First-principles data

orthorhombic perovskite cadmium metastannate / HSE06 / computed smallest direct gap: 2.497 eV; vs observed: band gap = 3.0 eV (powder)
silicon diselenide (P2<sub>1</sub>/c, no. 14) / HSE06 / computed smallest direct gap: 3.127 eV
ordered Sn<sub>0.5</sub>Si<sub>0.25</sub>Ge<sub>0.25</sub>O<sub>2</sub> (Pmmm, no. 47) / PBE0@PBE / computed smallest direct gap: 3.627 eV
HfPbLi<sub>2</sub>Se<sub>4</sub> (Pmm2, no. 25), at p = 1 GPa / HSE06@PBE / computed smallest direct gap: 1.252 eV
NbPO5 (P4/nmm) / HSE06@PBE / computed smallest direct gap: 5.630 eV
ordered Ga<sub>1.5</sub>Al<sub>0.5</sub>O<sub>3</sub> (Cm, no. 8), [010] axis strained uniaxially by +2% / HSE06@PBE / computed smallest direct gap: 4.528 eV; vs observed: Ga1.5Al0.5O3 (alloy, monoclinic beta, C2/m): band gap = 5.15 eV (film, XPS energy loss onset)
BiHfSrKO<sub>6</sub> (F-43m, no. 216), ε<sub>biax</sub> = +1.5% in the (001) plane / HSE06@PBE / computed smallest direct gap: 3.121 eV
Sr2HfPbO6 (I4/m) / HSE06 / computed smallest direct gap: 4.005 eV